the MgCdZn3Se5(100) surface in Imm2 (slab thickness = 4.1 Å) was studied in BLYP, where its electron affinity (EA) equals 2.95 eV.
Within WC, K4NaCl5 in R-3m is found to have a calculated minimum vertical band gap of 5.142 eV.
Within LDA, the NaAgClBr(11-20) surface in R3m (slab thickness = 4.1 Å) (remark: doubtful: it includes the strain energy of another functional's geometry) is found to have a surface energy per unit area of 0.35 J/m².
Cd5S3Te2 in I-4m2 was studied in PBE, where its unit-cell parameter a equals 4.409 Å, its unit-cell parameter c equals 30.69 Å, its ρ equals 5.084 g/cm³, its ⟨d_NN⟩ equals 2.667 Å and its shortest interatomic distance equals 2.595 Å.
Within PBE, the Ga2AlN3(11-20) surface in P3m1 (slab thickness = 8.0 Å) is found to have an ionization potential of 5.58 eV.
A (11-20) film of CdGeN2 (about 8 Å thick (on the ordered crystal's own axes), with Zn for the outermost Cd) was studied in HSEsol (remark: doubtful: the step to a band edge, which was taken from another method's bands, may not hold here), where its electron affinity (EA) equals 5.24 eV.
Within PBEsol, Sn incorporated on the Al sublattice in GaAlAs2 in P3m1 (doped at 1 in 9, biaxially strained by -0.8% in the (0001) plane) is found to have a substitution energy of 1.65 eV.
As measured, LiBO2 (P21/c) has an optical gap of 7.56 eV (vacuum-UV transmission cutoff). monoclinic lithium metaborate was studied in LDA, where its calculated band gap equals 5.55 eV.
Experimentally, LiInSe2 (Pna21) has a band gap of 2.85 eV. Within PBE0@PBE, LiInSe2 in Pna21 is found to have a calculated band gap of 3.13 eV.
Within PBEsol, the TiNbS4(010) surface in Cmmm (slab thickness = 8.4 Å) is found to have a total DOS at the Fermi energy of 0.618 states/eV per atom.
Within LDA, Ta3Nb2 in C2/m is found to have a mean atomic volume of 17.1 A^3/atom.
When Ga2Te5 (I4/m) is measured, the smallest direct gap is 1.36 eV (film, optical absorption corrected for scattering). Within LDA, Ge substituting for Ga in Ga2Te5 in I4/m (1 in 8) is found to have a calculated width of the largest electronic gap close to E_F of 0.259 eV and a calculated occupied-unoccupied gap of 0.000 eV.
Within LDA, the (110) surface of SiSn in F-43m (6.4 Å film, hydrogen-capped) (remark: doubtful: the pseudopotential, basis or grid may have caused an error) is found to have an E_surf with the bulk solid and H2 molecules as reference states of 0.137 J/m².
Within PBE, Ga5P3As2 in R3m is found to have a mean atomic volume of 22.0 A^3/atom.
Measurements on ZnTe (F-43m) find an ionisation energy of 5.79 eV. The (10-10) surface of ZnTe in P63mc (12.4 Å film) was studied in PBEsol, where its ionization potential equals 4.42 eV.
the Ba6SiGeI4(010) surface in Fdd2 (slab thickness = 3.6 Å) was studied in PBE, where its electron affinity (EA) equals 2.08 eV.
Within PBE0@PBE, the Ga4AlP5(100) surface in Imm2 (slab thickness = 5.8 Å) is found to have a calculated minimum vertical band gap of 2.075 eV.
Within PET-OMat-S (machine-learned potential), a neutral vacant P site in Ga3P2As in I-4m2 (30-atom cell, μ_i = μ_i(pure element)) is found to have an energy of formation of 3.17 eV.
Within PBE, the CoAg(11-20) surface in P-6m2 (slab thickness = 8.1 Å) is found to have a WF of 4.17 eV.
Within PBE, the (11-20) surface of Cd2AsCl in P3m1 (9.0 Å film) is found to have a surface energy per unit area of 0.10 J/m².
As measured, Zr2Fe (I4/mcm) has a volume of 19.01 Å³/atom (diffraction). C16 Zr2Fe was studied in PET-OMat-S (machine-learned potential), where its mean atomic volume equals 18.7 A^3/atom.
Within PBEsol, the FeTeS(010) surface in Pmn2_1 (slab thickness = 4.9 Å) (remark: doubtful) is found to have a calculated band gap of 0.00 eV.
The (0001) surface of hcp Sc in P63/mmc (5.1 Å film) was studied in PBEsol, where its surface energy per unit area equals 1.30 J/m².
Ca4GeN4 in P2_1/c was studied in MACE-MPA-0 (machine-learned potential), where its enthalpy of formation equals -0.86 eV atom⁻¹.
Within LDA, TaNiAl2 in I-4m2 is found to have a mean atomic volume of 14.1 A^3/atom.
HfSi7C8 in Pm was studied in GFN1-xTB (tight binding), where its calculated width of the largest electronic gap close to E_F equals 1.462 eV and its calculated occupied-unoccupied gap equals 1.462 eV.
Cd incorporated on the Ga sublattice in Sc2InGaO6 in R3 (on 1 of 4 sublattice sites) was studied in PBE, where its total spin moment m_s of the cell equals 1 Bohr magnetons and its maximum spin magnetic moment on a single atom equals 0.099 Bohr magnetons.
Within PBEsol, the Ti3NbCN3(11-20) surface in R3m (slab thickness = 4.5 Å) is found to have a WF of 3.57 eV.
A film, in (010) orientation, of CoFe (thickness ≈ 10 Å, indexed as {110} in the underlying cubic cell, W substituted for the outermost Fe) was studied in PBE, where its WF equals 4.80 eV.
Within PBE0@PBE, the Ge2N2O(110) surface in Cmc2_1 (slab thickness = 14.8 Å) is found to have an ionization potential of 7.90 eV.
the Co2AsSb(010) surface in Cm (slab thickness = 16.4 Å) was studied in r²SCAN, where its mean density of states in a window of roughly ±0.2 eV centred on E_F equals 0.646 states/eV per atom.
In3GaAlP4As in Cm was studied in PET-OMat-S+D3(BJ) (machine-learned potential), where its longitudinal wave speed c_L in a polycrystal equals 5.092 km/s, its transverse acoustic velocity v_T in polycrystalline form equals 2.803 km/s and its Debye temperature from elastic wave velocities equals 323.7 K.